Computed values

* Ta6CN2 (space group C2/m, #12), (001) in-plane biaxial strain of +2.4%: r2SCAN theoretical Eg 0.00 eV
* Sr2ZrPbO6 (space group P4/mmm, #123), at the lattice parameters of Ba2ZrPbO6: HSE06@PBE theoretical Eg 2.74 eV
* HgTe (space group P3221), +0.5% biaxial strain in the (0001) plane: GW (G0W0 from PBE) theoretical Eg 1.19 eV; vs lab value: unstrained HgTe (F-43m): band gap = 0 eV (a semimetal, at an unstated temperature)
* La2SnN2S2 (space group P-6m2, #187), 1 GPa: HSE06 (remark: doubtful: the step to a band edge, which was taken from another method's bands, may not hold here) theoretical Eg 0.00 eV